HISS predicts that Li4H16PN3C4O12 (P1, #1) has a calculated band gap of 8.05 eV. GGA-PBEsol gives Ag2HgSiS4 (Pmn2_1, #31) (-4.5% (001) biaxial strain) a calculated band gap of 0.47 eV. r²SCAN gives ZnIn2GeO6 (R3, #146) (-2.4% strain along [0001], no Poisson relaxation) a calculated band gap of 2.16 eV. GGA-PBEsol predicts that Ti2Fe (Fd-3m, #227) has a calculated band gap of 0.00 eV. r²SCAN predicts that Fe5Sn (P-3m1, #164) (-4.5% (0001) biaxial strain) has a calculated band gap of 0.00 eV. LDA (VWN)+SOC gives PbHgTe2 (C2/m, #12) (-2.4% (010) biaxial strain) a calculated band gap of 0.00 eV. N12-SX predicts that trirutile zinc tantalate has a calculated band gap of 4.68 eV. Experimentally, ZnTa2O6 (Pbcn) has a band gap of 4.36 eV. HSE predicts that Sn2GeN (P6_3/mmc, #194) has a calculated band gap of 0.00 eV. GGA-PBEsol predicts that stannite-type copper manganese tin sulfide (-1% [001] uniaxial strain) has a calculated band gap of 0.00 eV. When unstrained Cu2MnSnS4 (stannite, I-42m) is measured, the band gap is 1.59 eV (direct). r²SCAN predicts that Sn5Pb4Si3 (P3m1, #156) (2 GPa) has a calculated band gap of 0.00 eV. HSE gives Hf6AlGaN (P3m1, #156) a calculated band gap of 0.00 eV. HSE03+SOC gives Sc6AlGaO (P4/nmm, #129) a calculated band gap of 0.00 eV. HSE06+D3(BJ) gives C2H4Se2 (Pna2_1, #33) a calculated band gap of 2.43 eV. GW (G0W0@HSE06) predicts that Pb2Ga2O5 (Immm) (on the lattice of Pb2Al2O5) has a calculated band gap of 3.74 eV. evGW0@r2SCAN gives Al2PAs (R3m, #160) (-2.4% (10-10) biaxial strain) a calculated band gap of 1.96 eV. r²SCAN predicts that Ca2Cu3PdGe2P2 (C2, #5) (+2.4% (001) biaxial strain) has a calculated band gap of 0.00 eV. r²SCAN gives ZnS (P3m1) (-2% biaxial strain in the (10-10) plane) a calculated band gap of 2.78 eV. Experimentally, unstrained ZnS (F-43m) has a band gap of 3.7 eV (295 K, optical transmission). DD-RSH-CAM gives C2H6N4Se2 (P2_1/c, #14) (4.5 GPa) a calculated band gap of 2.48 eV. MS2 predicts that InB4N5 (Imm2, #44) has a calculated band gap of 2.06 eV. HSE06+D3 predicts that CIN (R3m, #160) (2 GPa) has a calculated band gap of 5.43 eV. HSE gives V7Ru (Im-3m, #229) a calculated band gap of 0.00 eV. HSE06+D3 gives thiourea phase I (CH4N2S) (1 GPa) a calculated band gap of 4.47 eV. SCAN predicts that Hg2Mg3S4Se (R3m, #160) (applied [11-20]–[0001] shear of +4.5%) has a calculated band gap of 0.79 eV. DFT-LDA predicts that BaAuSn (P-6m2, #187) has a calculated band gap of 0.00 eV.